Relaxed structures from a DFT study of Ni on Y's site in Y3Al5O12 (Ia-3d)

They can include metastable forms and reference structures, such as a clean host or a free molecule. Learned potentials proposed many of the starting structures, and made any amorphous part.

A periodic cell (Al20NiO48Y11, charge +1, atomic moments summing to 1.9 μB), relaxed in r2SCAN with forces of up to 0.14 eV/Å left:
80
Lattice="6.0052 6.0052 -6.0052 6.0052 6.0052 6.0052 6.0052 -6.0052 -6.0052" pbc="T T T"
O 11.839 0.633 -10.171
Al 10.611 0.016 -9.036
Al 9.026 2.985 -9.016
Al 14.994 3.015 -8.981
O 13.22 2.368 -8.575
O 9.434 1.193 -8.425
Al 11.976 3.008 -7.477
O 8.431 3.33 -7.241
O 7.785 -0.384 -6.617
O 6.602 -4.21 -6.395
O 11.387 1.79 -6.355
O 12.602 4.221 -6.36
Al 9.009 -1.516 -6.016
Al 12.034 0.028 -5.996
Y 8.999 1.483 -6.01
Al 9.03 4.477 -6.037
Y 15.023 4.511 -5.993
Al 6.048 5.983 -6.016
Al 11.996 6.004 -6.002
O 6.585 1.768 -5.678
O 7.796 5.614 -5.574
O 10.254 -0.387 -5.465
O 13.792 6.367 -5.389
O 8.41 -2.653 -4.783
O 14.422 2.655 -4.787
O 9.608 3.373 -4.791
Y 6.032 -2.993 -4.516
Al 5.985 2.972 -4.529
Y 12.005 3.017 -4.496
O 6.376 -0.609 -4.227
O 12.389 0.607 -4.224
O 11.573 5.407 -4.203
O 8.672 1.175 -3.631
O 15.454 4.809 -3.6
O 9.135 7.132 -3.51
O 4.775 2.375 -3.386
O 7.215 3.428 -3.394
O 13.235 8.396 -3.389
Y 4.5 -0.001 -3.008
Al 7.505 -0.001 -3.012
Y 10.512 -0.01 -3.014
Al 3.019 3.009 -3.005
Al 8.96 2.992 -3.028
Al 10.416 5.977 -2.987
Y 13.514 6.005 -3.003
Ni 7.519 6.325 -2.691
O 4.81 -2.398 -2.646
O 10.767 2.456 -2.637
O 13.234 3.623 -2.641
O 8.633 -1.221 -2.397
O 2.625 1.217 -2.393
O 9.171 4.856 -2.375
O 5.892 5.505 -1.882
O 6.384 0.61 -1.79
O 11.59 6.59 -1.811
Y 6.045 2.974 -1.534
Al 12.007 3.017 -1.511
Y 12.022 9.001 -1.52
O 8.415 2.618 -1.208
O 3.639 3.388 -1.232
O 9.631 8.658 -1.215
O 4.232 -0.383 -0.63
O 10.249 0.367 -0.556
O 7.799 6.446 -0.621
O 11.379 4.224 -0.386
Y 2.969 1.476 -0.038
Al 9.013 1.494 0.011
Y 8.983 4.502 0.008
Al 11.995 5.999 -0.017
Al 9.046 7.542 0.01
O 6.607 4.225 0.347
O 5.371 1.772 0.381
O 11.412 10.221 0.366
O 10.209 6.367 0.606
O 9.641 2.618 1.218
Al 6.007 2.993 1.483
O 8.64 4.78 2.392
O 4.763 3.545 2.614
Al 7.514 5.999 2.999
O 6.352 5.38 4.18

A periodic cell (Al20NiO48Y11, charge +3, atomic moments summing to 1.9 μB), relaxed in r2SCAN with forces of up to 0.20 eV/Å left:
80
Lattice="6.0052 6.0052 -6.0052 6.0052 6.0052 6.0052 6.0052 -6.0052 -6.0052" pbc="T T T"
O 11.781 0.622 -10.216
Al 10.59 -0.003 -9.051
Al 9.008 -2.973 -8.971
Al 15.004 3.004 -8.998
O 13.174 2.35 -8.549
O 9.416 1.189 -8.439
Al 11.923 3.009 -7.466
O 8.437 3.314 -7.245
O 7.778 -0.402 -6.618
O 6.632 -4.228 -6.378
O 12.59 4.206 -6.361
O 11.373 1.782 -6.341
Al 8.996 -1.526 -5.991
Y 9.01 1.453 -6.04
Al 9.042 4.41 -6.011
Y 14.962 4.525 -6.043
Al 11.988 5.994 -5.998
Al 17.964 6.003 -5.994
O 6.609 1.753 -5.69
O 7.721 5.508 -5.58
O 10.234 -0.404 -5.411
O 13.77 6.384 -5.414
O 8.391 -2.672 -4.774
O 14.468 2.649 -4.783
Al 5.51 2.713 -4.797
O 9.538 3.309 -4.728
Y 5.999 -3.023 -4.515
Y 12.079 2.968 -4.505
O 6.349 -0.625 -4.231
O 12.411 0.58 -4.242
O 11.582 5.402 -4.223
O 8.621 1.183 -3.592
O 15.429 4.788 -3.611
O 9.119 7.14 -3.519
O 13.237 8.386 -3.396
O 4.856 2.412 -3.276
Al 10.457 6.07 -3.059
Y 10.525 -0.091 -3.04
Al 7.474 -0.034 -3.005
Al 9.223 2.779 -2.983
O 7.947 4.816 -3.01
Y 13.526 5.994 -3.018
Al 15.026 8.966 -3.024
Y 4.504 -0.053 -2.949
O 4.784 -2.404 -2.654
Ni 7.4 6.509 -2.67
O 10.894 2.325 -2.632
O 13.248 3.623 -2.637
O 9.304 4.688 -2.495
O 8.614 -1.249 -2.42
O 2.653 1.222 -2.397
O 6.369 0.603 -1.776
O 5.766 5.486 -1.828
O 11.58 6.583 -1.816
Y 12.081 9.02 -1.568
Y 6.011 2.989 -1.451
Al 12.061 3.001 -1.492
O 8.402 2.649 -1.306
O 3.628 3.367 -1.198
O 9.623 8.648 -1.232
O 7.822 6.395 -0.655
O 4.199 -0.405 -0.584
O 10.206 0.368 -0.613
O 11.335 4.211 -0.415
Y 2.958 1.474 -0.022
Al 8.981 1.502 -0.032
Al 6.007 6.006 -0.007
Al 12.004 5.961 -0.035
Al 8.997 7.534 -0.033
Y 8.977 4.512 0.083
O 11.335 10.187 0.347
O 5.355 1.787 0.37
O 6.626 4.207 0.359
O 10.249 6.482 0.638
O 9.603 2.621 1.181
Al 6.017 2.985 1.485
O 8.644 4.779 2.382
O 4.782 3.547 2.615
Al 7.531 6.013 2.996
O 6.391 5.384 4.213

A periodic cell (Al20NiO48Y11, charge +2, atomic moments summing to 2.7 μB), relaxed in r2SCAN with forces of up to 0.29 eV/Å left:
80
Lattice="6.0052 6.0052 -6.0052 6.0052 6.0052 6.0052 6.0052 -6.0052 -6.0052" pbc="T T T"
O 11.841 0.627 -10.183
Al 10.615 0.013 -9.035
Al 9.028 2.985 -9.022
O 13.222 2.358 -8.575
O 9.442 1.194 -8.424
Al 11.976 3.005 -7.479
O 8.43 3.333 -7.245
O 7.788 -0.38 -6.617
O 6.612 -4.223 -6.391
O 11.396 1.779 -6.362
O 12.596 4.222 -6.364
Al 9.008 -1.51 -6.009
Y 9.007 1.486 -6.031
Al 9.059 4.447 -6.04
Y 15.007 4.518 -5.995
Al 11.991 6.004 -5.994
O 6.585 1.763 -5.683
O 7.756 5.556 -5.569
O 10.251 -0.38 -5.453
O 13.783 6.373 -5.392
O 8.413 -2.652 -4.781
O 14.431 2.656 -4.783
O 9.621 3.363 -4.784
Al 5.938 2.958 -4.573
Y 6.031 -2.991 -4.513
Y 12.021 3.013 -4.5
O 6.374 -0.612 -4.228
O 12.386 0.604 -4.214
O 11.573 5.404 -4.202
O 8.627 1.208 -3.616
O 15.459 4.808 -3.598
O 7.258 3.4 -3.465
O 9.136 7.131 -3.515
O 4.8 2.384 -3.37
O 13.234 8.395 -3.382
Al 8.988 -2.977 -2.976
Y 4.507 -0.007 -3.008
Al 7.483 -0.006 -2.998
Y 10.512 0 -3.004
Al 3.022 3.018 -3.003
Al 9.029 2.998 -3.012
Al 10.417 5.97 -2.99
Y 13.518 6.004 -3.007
Ni 7.541 6.355 -2.664
O 4.811 -2.396 -2.647
O 10.787 2.437 -2.633
O 13.242 3.622 -2.64
O 8.629 -1.209 -2.401
O 2.638 1.225 -2.389
O 9.146 4.855 -2.397
O 5.912 5.486 -1.897
O 6.371 0.618 -1.778
O 11.584 6.587 -1.811
Y 6.033 2.967 -1.502
Al 12.023 3.013 -1.508
Y 12.018 8.991 -1.522
O 8.406 2.625 -1.228
O 3.646 3.385 -1.22
O 9.624 8.659 -1.219
O 4.206 -0.368 -0.618
O 10.236 0.376 -0.573
O 7.8 6.448 -0.616
O 11.378 4.216 -0.389
Al 12.002 -0.007 -0.009
Y 2.968 1.494 -0.038
Al 8.999 1.5 0.005
Y 8.98 4.503 0.01
Al 6.031 6.029 0.016
Al 11.994 5.991 -0.02
Al 9.047 7.542 0.011
O 5.363 1.783 0.383
O 6.6 4.223 0.35
O 11.398 10.232 0.361
O 10.209 6.366 0.609
O 9.637 2.62 1.211
Al 6.007 2.997 1.495
O 8.642 4.784 2.39
O 4.764 3.559 2.622
Al 7.526 6.01 2.995
O 6.379 5.393 4.202

A periodic cell (Al40NiO96Y23, charge -1, atomic moments summing to 1.9 μB), relaxed in r2SCAN with forces of up to 0.12 eV/Å left:
160
Lattice="0 0 -12.0104 0 12.0104 0 12.0104 0 0" pbc="T T T"
Y 2.959 1.456 -11.961
Al 9.008 1.496 -12.008
Al 2.999 4.487 -12.001
Y 9.009 4.502 -12.006
Al 6.002 6.003 -12.008
Y 2.999 7.496 -12
Y 9.025 10.512 -12.006
Al 0.025 12.005 -11.989
Al 5.995 12.007 -11.997
O 0.593 7.778 -11.679
O 11.39 10.208 -11.653
O 5.393 1.78 -11.62
O 6.608 4.213 -11.632
O 1.78 11.622 -11.564
O 7.79 0.364 -11.395
O 4.221 5.621 -11.41
O 10.216 6.377 -11.41
O 9.592 2.64 -10.797
O 2.386 3.369 -10.777
O 8.4 8.647 -10.797
O 3.616 9.373 -10.807
Y 0.006 2.939 -10.498
Al 6.005 2.996 -10.499
Y 5.989 9.016 -10.508
Al 11.999 8.982 -10.53
O 11.647 0.665 -10.281
O 0.369 5.414 -10.226
O 6.372 6.61 -10.218
O 5.601 11.409 -10.203
O 8.638 4.796 -9.61
O 2.671 7.187 -9.627
O 9.418 10.812 -9.601
O 3.275 1.204 -9.548
O 7.223 2.395 -9.365
O 4.784 3.593 -9.37
O 10.773 8.392 -9.392
O 1.214 9.427 -9.404
Y 7.513 0.003 -9.003
Al 10.613 0.019 -9.034
Al 2.987 2.997 -8.99
Al 9.016 2.999 -9.008
Al 1.507 6.008 -9.014
Y 4.504 6.004 -9.008
Al 7.509 6.011 -9.003
Y 10.517 6.015 -9.013
Al 2.965 9.032 -9.02
Al 9.021 9.022 -9.012
Al 4.421 11.99 -8.992
Ni 1.593 0.341 -8.597
O 1.205 2.417 -8.583
O 10.789 3.619 -8.638
O 4.784 8.426 -8.637
O 7.228 9.623 -8.643
O 9.413 1.208 -8.408
O 2.633 4.789 -8.39
O 8.635 7.228 -8.395
O 3.278 10.802 -8.366
O 5.605 0.596 -7.796
O 6.377 5.4 -7.79
O 0.375 6.604 -7.796
O 11.782 11.471 -7.824
Y 0.042 9.063 -7.557
Y 6.003 2.996 -7.501
Al 11.987 3.025 -7.489
Al 6.007 9.018 -7.512
O 3.626 2.656 -7.196
O 8.407 3.373 -7.221
O 2.397 8.626 -7.209
O 9.626 9.398 -7.228
O 1.804 0.439 -6.561
O 10.222 5.642 -6.612
O 4.223 6.377 -6.604
O 7.789 11.652 -6.61
O 11.39 1.81 -6.356
O 0.602 4.231 -6.361
O 6.608 7.799 -6.379
O 5.405 10.229 -6.377
Al 0.015 0.022 -6.017
Al 6 0.003 -6.008
Al 3.04 1.532 -5.969
Y 9.012 1.507 -6.016
Y 3.003 4.519 -5.997
Al 9.007 4.512 -6.008
Al 0.003 6.024 -6.013
Al 6.009 6.01 -6.005
Al 3.01 7.513 -5.998
Y 9.021 7.52 -6.017
Y 2.992 10.523 -6.042
Al 9.009 10.519 -6.015
O 11.411 7.806 -5.657
O 6.606 1.791 -5.636
O 5.407 4.223 -5.629
O 0.62 10.244 -5.64
O 4.228 0.373 -5.383
O 7.795 5.646 -5.403
O 1.793 6.381 -5.393
O 10.233 11.648 -5.429
O 2.406 2.659 -4.773
O 9.606 3.38 -4.791
O 3.616 8.651 -4.792
O 8.404 9.385 -4.799
Y 0.002 3.015 -4.495
Al 6.008 3.006 -4.499
Al 0.003 9.018 -4.525
Y 6.003 9.016 -4.508
O 0.367 0.62 -4.218
O 11.64 5.413 -4.224
O 5.638 6.612 -4.215
O 6.375 11.407 -4.214
O 8.637 1.219 -3.613
O 3.375 4.792 -3.597
O 9.375 7.224 -3.615
O 2.631 10.796 -3.6
O 4.793 2.401 -3.368
O 7.218 3.61 -3.365
O 1.214 8.404 -3.39
O 10.791 9.61 -3.391
Al 1.494 -0.001 -3
Al 7.506 0.005 -3
Y 10.508 0.002 -3.004
Al 3.001 3.003 -2.985
Al 9.005 3.006 -3.003
Y 1.502 6.008 -3.003
Al 4.507 6.005 -2.999
Y 7.507 6.009 -3.002
Al 10.508 6.009 -3.01
Al 3.004 9.008 -3.008
Al 9.009 9.012 -3.008
Y 4.498 12.008 -2.989
O 10.791 2.412 -2.638
O 1.21 3.623 -2.632
O 7.221 8.406 -2.637
O 4.796 9.612 -2.633
O 2.63 1.215 -2.407
O 9.375 4.796 -2.401
O 3.371 7.217 -2.406
O 8.638 10.797 -2.404
O 6.38 0.612 -1.781
O 5.638 5.397 -1.786
O 11.642 6.6 -1.796
O 0.336 11.39 -1.82
Y 5.994 2.994 -1.487
Al 12.005 3.015 -1.502
Y 0.002 9.018 -1.517
Al 6.009 9.01 -1.498
O 8.403 2.631 -1.215
O 3.602 3.355 -1.204
O 9.609 8.637 -1.222
O 2.406 9.347 -1.228
O 10.216 0.369 -0.621
O 1.79 5.622 -0.607
O 7.788 6.375 -0.602
O 4.236 11.629 -0.61
O 0.613 1.8 -0.399
O 11.394 4.214 -0.358
O 5.403 7.79 -0.371
O 6.611 10.224 -0.363
Al 12.008 5.996 -0.003
Al 9.002 7.512 -0.002
Al 3.004 10.497 -0.019

A periodic cell (Al40NiO96Y23, charge +1, atomic moments summing to 1.8 μB), relaxed in r2SCAN with forces of up to 0.10 eV/Å left:
160
Lattice="0 0 -12.0104 0 12.0104 0 12.0104 0 0" pbc="T T T"
Al 8.996 1.493 -12.001
Al 3.007 4.494 -11.992
Y 9.009 4.509 -12.009
Al 6.005 6.002 -12.006
Al 2.974 10.5 -11.999
Al 5.983 12.004 -11.991
O 0.591 7.772 -11.684
O 11.393 10.213 -11.667
O 5.369 1.771 -11.597
O 6.615 4.206 -11.625
O 1.739 11.65 -11.504
O 7.784 0.359 -11.387
O 4.228 5.619 -11.395
O 10.222 6.373 -11.414
O 9.645 2.603 -10.781
O 2.404 3.349 -10.76
O 8.402 8.647 -10.802
O 3.593 9.385 -10.785
Y 0.041 3.046 -10.535
Al 6.022 2.986 -10.494
Y 5.995 9.01 -10.508
Al 11.988 8.976 -10.544
O 11.543 0.675 -10.346
O 0.377 5.396 -10.234
O 6.373 6.614 -10.207
O 5.593 11.402 -10.188
O 8.659 4.782 -9.609
O 2.679 7.175 -9.621
O 9.434 10.808 -9.59
O 3.256 1.186 -9.479
O 7.246 2.388 -9.363
O 4.792 3.567 -9.364
O 10.771 8.386 -9.397
O 1.205 9.408 -9.417
Al 3.025 3.033 -8.974
Al 9.037 2.994 -8.996
Al 1.507 6.007 -9.019
Y 4.517 6.002 -9.007
Al 7.519 6.001 -9.003
Y 10.518 6.028 -9.014
Al 2.932 8.992 -9.039
Al 9.021 9.011 -9.015
Al 4.467 11.984 -8.968
Y 7.524 12.006 -8.998
Al 10.589 12.005 -8.982
O 10.844 3.6 -8.657
O 1.213 2.258 -8.59
O 4.754 8.506 -8.634
O 7.235 9.625 -8.641
Ni 1.808 0.405 -8.511
O 9.432 1.201 -8.389
O 2.61 4.764 -8.404
O 8.64 7.224 -8.395
O 3.131 10.947 -8.365
O 11.926 11.553 -7.911
O 5.614 0.602 -7.786
O 6.385 5.387 -7.793
O 0.384 6.615 -7.806
Y 0.056 9.035 -7.566
Y 6.029 3.014 -7.489
Al 11.999 2.986 -7.483
Al 6.007 9.033 -7.508
O 3.624 2.66 -7.195
O 8.433 3.371 -7.221
O 2.417 8.659 -7.217
O 9.65 9.413 -7.242
O 10.236 5.639 -6.622
O 4.226 6.382 -6.627
O 7.787 11.654 -6.609
O 1.82 0.478 -6.539
O 0.621 4.213 -6.387
O 6.605 7.808 -6.385
O 5.378 10.248 -6.388
O 11.391 1.8 -6.35
Al 0.023 0.04 -6.01
Al 6.007 0.008 -5.992
Y 9.007 1.512 -5.994
Y 3.015 4.531 -5.98
Al 9.019 4.517 -6.005
Al 0.011 6.021 -6.022
Al 6.016 6.017 -6.005
Al 3.018 7.52 -6.012
Y 9.029 7.521 -6.017
Y 2.983 10.518 -5.973
Al 9.008 10.516 -6.024
Al 3.078 1.559 -5.935
O 11.42 7.807 -5.666
O 0.609 10.26 -5.667
O 6.611 1.799 -5.63
O 5.409 4.23 -5.624
O 10.248 11.647 -5.47
O 4.234 0.374 -5.365
O 7.802 5.65 -5.409
O 1.8 6.385 -5.409
O 2.413 2.67 -4.757
O 9.61 3.385 -4.784
O 3.615 8.65 -4.791
O 8.405 9.39 -4.804
Y 0 3.029 -4.498
Al 6.009 3.013 -4.489
Al 0 9.027 -4.537
Y 6.007 9.015 -4.503
O 0.379 0.62 -4.231
O 11.647 5.407 -4.237
O 5.638 6.618 -4.217
O 6.377 11.407 -4.208
O 8.639 1.212 -3.61
O 3.376 4.803 -3.592
O 9.379 7.224 -3.621
O 2.631 10.803 -3.613
O 4.791 2.406 -3.361
O 7.223 3.609 -3.354
O 1.214 8.418 -3.399
O 10.79 9.623 -3.402
Al 1.502 0.009 -3.013
Al 7.503 0.003 -2.989
Al 3.004 3.02 -2.982
Al 9.007 3.008 -2.998
Y 1.505 6.017 -3.01
Al 4.509 6.017 -2.993
Y 7.509 6.011 -3.004
Al 10.51 6.006 -3.021
Al 3.002 9.011 -3
Al 9.007 9.009 -3.012
Y 4.506 12.006 -2.98
Y 10.505 12.004 -3.041
O 10.79 2.395 -2.639
O 1.208 3.625 -2.632
O 7.219 8.412 -2.633
O 4.788 9.62 -2.631
O 2.628 1.219 -2.39
O 9.382 4.794 -2.397
O 3.369 7.229 -2.397
O 8.645 10.802 -2.391
O 6.372 0.609 -1.767
O 5.638 5.398 -1.781
O 11.646 6.598 -1.808
O 0.345 11.403 -1.831
Y 5.997 2.999 -1.487
Al 11.999 3.014 -1.514
Al 5.998 9.009 -1.497
Y 12.004 8.995 -1.529
O 8.405 2.632 -1.201
O 3.599 3.36 -1.197
O 9.611 8.631 -1.228
O 2.388 9.371 -1.219
O 10.226 0.372 -0.59
O 1.794 5.618 -0.6
O 7.791 6.367 -0.597
O 4.197 11.638 -0.587
O 0.6 1.803 -0.39
O 11.397 4.217 -0.368
O 5.397 7.789 -0.365
O 6.593 10.228 -0.359
Al 0.018 11.983 -0.068
Y 2.951 1.478 -0.017
Al -0.001 6.007 -0.019
Y 2.998 7.5 -0.002
Al 9.007 7.507 -0.005
Y 9.009 10.497 -0.005

A periodic cell (Al40NiO96Y23, charge -2, atomic moments summing to 1 μB), relaxed in r2SCAN:
160
Lattice="0 0 -12.0104 0 12.0104 0 12.0104 0 0" pbc="T T T"
Al 5.988 0.003 -11.995
Y 2.957 1.497 -11.962
Al 9.005 1.497 -12.007
Y 9.019 4.497 -12
Y 2.997 7.512 -11.997
Al 9.003 7.505 -12.008
Al 2.998 10.504 -12.007
Y 9.011 10.508 -11.995
O 0.589 7.777 -11.674
O 11.381 10.203 -11.651
O 5.413 1.795 -11.642
O 6.615 4.215 -11.64
O 1.755 11.615 -11.489
O 7.788 0.366 -11.403
O 4.234 5.641 -11.426
O 10.218 6.372 -11.409
O 9.601 2.635 -10.802
O 2.417 3.421 -10.791
O 8.39 8.635 -10.799
O 3.628 9.374 -10.804
Y 0.046 2.955 -10.504
Al 6.009 3.001 -10.504
Y 5.986 9.021 -10.498
Al 12.002 8.985 -10.519
O 11.599 0.619 -10.265
O 0.378 5.416 -10.23
O 6.387 6.598 -10.227
O 5.619 11.416 -10.212
Ni 1.502 0.654 -9.661
O 3.416 1.258 -9.627
O 8.645 4.784 -9.613
O 2.671 7.188 -9.639
O 9.386 10.796 -9.609
O 7.226 2.396 -9.374
O 4.807 3.625 -9.371
O 10.767 8.395 -9.389
O 1.222 9.43 -9.399
Y 7.507 -0.001 -9.007
Al 3.016 3.009 -8.995
Al 9.026 2.987 -9.011
Al 1.515 6.008 -9.012
Y 4.51 6.014 -9.005
Al 7.513 5.996 -9.008
Y 10.524 6.007 -9.008
Al 2.98 9.038 -9.003
Al 9.006 9.01 -9.008
Al 4.432 11.986 -8.983
Al 10.583 11.987 -8.983
O 1.249 2.482 -8.612
O 10.801 3.6 -8.64
O 4.805 8.36 -8.638
O 7.213 9.614 -8.645
O 9.395 1.206 -8.414
O 2.657 4.808 -8.38
O 8.636 7.212 -8.403
O 3.46 10.707 -8.339
O 5.629 0.602 -7.793
O 6.384 5.399 -7.786
O 0.373 6.582 -7.797
O 11.554 11.342 -7.704
Al 0.006 3.001 -7.5
Y 6.003 2.987 -7.505
Al 5.999 9.007 -7.508
Y 0.031 9.101 -7.546
O 3.633 2.644 -7.2
O 8.408 3.367 -7.224
O 2.387 8.61 -7.212
O 9.574 9.362 -7.218
O 10.219 5.631 -6.615
O 4.225 6.379 -6.587
O 7.801 11.648 -6.612
O 1.782 0.392 -6.427
O 11.386 1.797 -6.371
O 0.603 4.219 -6.36
O 6.611 7.791 -6.373
O 5.44 10.221 -6.358
Y 2.973 10.549 -6.098
Al 6.008 0.001 -6.007
Al 3.012 1.512 -5.981
Y 9.028 1.491 -6.018
Y 3.004 4.509 -6.008
Al 9.007 4.5 -6.011
Al 0.002 6.014 -6.016
Al 6.01 6.007 -6.004
Al 3.005 7.517 -5.991
Y 9.018 7.511 -6.015
Al 9.015 10.512 -6.004
Al 0.024 12.007 -6.035
O 11.401 7.792 -5.653
O 6.624 1.792 -5.632
O 5.412 4.219 -5.63
O 0.617 10.216 -5.607
O 4.247 0.383 -5.391
O 7.795 5.633 -5.398
O 1.791 6.376 -5.39
O 10.209 11.642 -5.357
O 2.415 2.666 -4.774
O 9.602 3.372 -4.791
O 3.613 8.656 -4.788
O 8.403 9.376 -4.788
Y 0.007 2.989 -4.509
Al 6.011 3.001 -4.501
Y 5.996 9.018 -4.507
Al 12.008 8.994 -4.513
O 0.333 0.632 -4.185
O 11.638 5.405 -4.223
O 5.643 6.611 -4.212
O 6.378 11.407 -4.209
O 8.628 1.22 -3.594
O 3.378 4.799 -3.596
O 9.371 7.216 -3.608
O 2.631 10.8 -3.578
O 4.796 2.402 -3.368
O 7.218 3.612 -3.366
O 1.213 8.393 -3.373
O 10.788 9.591 -3.375
Al 1.488 0.004 -3.005
Y 4.49 0.002 -3.003
Al 7.501 0 -2.993
Al 3.002 3.007 -2.994
Al 9.002 3.003 -3.003
Y 1.502 6.011 -3.008
Al 4.507 6.013 -2.998
Y 7.507 6.006 -3.003
Al 10.507 6.002 -3.01
Al 3.001 9.02 -3.011
Al 9.004 9.007 -3.004
Y 10.504 12.009 -3.01
O 10.78 2.419 -2.638
O 1.21 3.622 -2.635
O 7.219 8.401 -2.63
O 4.795 9.619 -2.627
O 2.626 1.223 -2.412
O 9.373 4.792 -2.399
O 3.376 7.227 -2.402
O 8.63 10.789 -2.396
O 6.369 0.606 -1.781
O 5.641 5.402 -1.789
O 11.636 6.598 -1.796
O 0.346 11.383 -1.804
Y 5.995 2.993 -1.494
Al 11.999 3.016 -1.511
Y 0 9.011 -1.506
Al 6.008 9.014 -1.497
O 8.399 2.633 -1.212
O 3.609 3.37 -1.216
O 9.602 8.633 -1.216
O 2.401 9.364 -1.215
O 10.207 0.364 -0.621
O 1.794 5.638 -0.619
O 7.795 6.369 -0.609
O 4.213 11.643 -0.595
O 0.587 1.784 -0.418
O 11.405 4.22 -0.367
O 5.412 7.794 -0.369
O 6.606 10.228 -0.364
Al 3.015 4.514 -0.012
Al 0.001 5.997 -0.003
Al 6.012 6.006 0.001
Al 11.998 11.998 -0.006

A periodic cell (Al40NiO96Y23, atomic moments summing to 2.8 μB), relaxed in r2SCAN:
160
Lattice="0 0 -12.0104 0 12.0104 0 12.0104 0 0" pbc="T T T"
Y 2.962 1.465 -11.983
Al 9.007 1.498 -11.993
Al 3.001 4.49 -12.004
Y 9.012 4.503 -12.003
Al 6.005 6.003 -12.008
Y 2.998 7.498 -12.009
Y 9.022 10.513 -12.004
Al 0.047 11.992 -11.992
Al 5.994 12.007 -12.002
O 0.597 7.78 -11.666
O 5.386 1.777 -11.618
O 6.612 4.212 -11.632
O 11.402 10.22 -11.643
O 1.791 11.62 -11.542
O 7.784 0.365 -11.393
O 4.221 5.622 -11.404
O 10.22 6.374 -11.41
O 9.627 2.624 -10.782
O 2.386 3.369 -10.776
O 8.406 8.648 -10.796
O 3.609 9.379 -10.799
Y 0.028 2.988 -10.504
Al 6.014 2.992 -10.503
Y 5.992 9.017 -10.508
Al 12.002 8.99 -10.526
O 11.796 0.637 -10.154
O 0.371 5.402 -10.226
O 6.37 6.616 -10.214
O 5.588 11.412 -10.202
O 3.231 1.187 -9.573
O 8.646 4.79 -9.606
O 2.66 7.2 -9.618
O 9.426 10.817 -9.607
O 7.233 2.393 -9.368
O 4.784 3.577 -9.377
O 10.782 8.394 -9.387
O 1.211 9.487 -9.399
Al 4.42 0.004 -9.001
Y 7.508 0.002 -9.007
Al 10.595 0.009 -9.01
Al 3.001 2.998 -8.994
Al 9.025 2.996 -9.002
Al 1.505 6.007 -9.014
Y 4.505 6.004 -9.01
Al 7.511 6.008 -9.005
Y 10.516 6.018 -9.012
Al 2.954 9.028 -9.029
Al 9.021 9.018 -9.014
Ni 1.504 0.282 -8.709
O 1.228 2.359 -8.566
O 10.815 3.609 -8.639
O 4.767 8.47 -8.636
O 7.231 9.627 -8.644
O 9.418 1.204 -8.405
O 2.624 4.778 -8.402
O 8.637 7.227 -8.398
O 3.207 10.88 -8.37
O 5.597 0.605 -7.805
O 6.376 5.396 -7.795
O 0.377 6.61 -7.798
O 11.787 11.452 -7.824
Y 6.009 3.006 -7.502
Al 11.993 3.006 -7.478
Y 0.039 9.036 -7.543
Al 6.006 9.028 -7.511
O 3.627 2.651 -7.214
O 8.416 3.37 -7.219
O 2.403 8.642 -7.218
O 9.63 9.403 -7.233
O 1.775 0.44 -6.64
O 10.227 5.64 -6.614
O 4.222 6.378 -6.619
O 7.781 11.652 -6.617
O 11.386 1.796 -6.356
O 0.606 4.223 -6.367
O 6.604 7.804 -6.384
O 5.385 10.239 -6.386
Al 0.002 0.016 -6.007
Al 5.989 0.007 -6.013
Al 3.022 1.531 -6.001
Y 9.006 1.507 -6.003
Y 3.004 4.515 -5.995
Al 9.011 4.512 -6.005
Al 0.005 6.018 -6.011
Al 6.009 6.011 -6.007
Al 3.01 7.513 -6.009
Y 9.02 7.518 -6.016
Y 2.976 10.516 -6.015
Al 9 10.517 -6.018
O 11.411 7.805 -5.655
O 6.598 1.791 -5.639
O 5.405 4.224 -5.63
O 0.615 10.243 -5.64
O 4.201 0.371 -5.398
O 7.796 5.646 -5.406
O 1.795 6.379 -5.403
O 10.229 11.643 -5.433
O 2.398 2.643 -4.786
O 9.609 3.38 -4.786
O 3.612 8.648 -4.798
O 8.401 9.387 -4.799
Al 6.002 3.006 -4.498
Y 12.009 3.015 -4.495
Al 0.001 9.015 -4.519
Y 6.001 9.017 -4.507
O 0.378 0.607 -4.229
O 11.642 5.407 -4.225
O 5.637 6.612 -4.219
O 6.368 11.413 -4.22
O 8.638 1.215 -3.614
O 3.372 4.785 -3.603
O 9.376 7.223 -3.614
O 2.632 10.794 -3.607
O 4.787 2.397 -3.369
O 7.218 3.604 -3.364
O 1.213 8.403 -3.386
O 10.792 9.615 -3.387
Al 7.503 0.005 -3.003
Y 10.508 0 -3.003
Al 2.998 2.998 -2.991
Al 9.005 3.003 -2.999
Y 1.502 6.006 -3.004
Al 4.507 6.001 -3.003
Y 7.507 6.007 -3.003
Al 10.508 6.007 -3.009
Al 3.004 9.003 -3.009
Al 9.009 9.012 -3.007
Al 1.497 12.005 -3.001
Y 4.498 12.008 -2.991
O 10.791 2.393 -2.632
O 1.208 3.609 -2.63
O 7.222 8.409 -2.637
O 4.794 9.61 -2.636
O 2.626 1.212 -2.401
O 9.377 4.792 -2.397
O 3.373 7.214 -2.408
O 8.643 10.805 -2.395
O 6.378 0.612 -1.783
O 5.637 5.396 -1.786
O 11.642 6.602 -1.794
O 0.342 11.4 -1.811
Y 5.995 2.995 -1.491
Al 12.004 3.003 -1.497
Y 0.005 9.011 -1.512
Al 6.007 9.009 -1.499
O 8.409 2.627 -1.206
O 3.602 3.355 -1.204
O 9.613 8.64 -1.22
O 2.408 9.352 -1.23
O 1.791 5.624 -0.606
O 7.791 6.374 -0.6
O 4.233 11.633 -0.615
O 10.244 0.373 -0.546
O 0.601 1.792 -0.371
O 11.401 4.212 -0.359
O 5.4 7.791 -0.369
O 6.608 10.224 -0.362
Al 0 6 -0.005
Al 9.007 7.511 -0.001
Al 3.011 10.494 -0.022
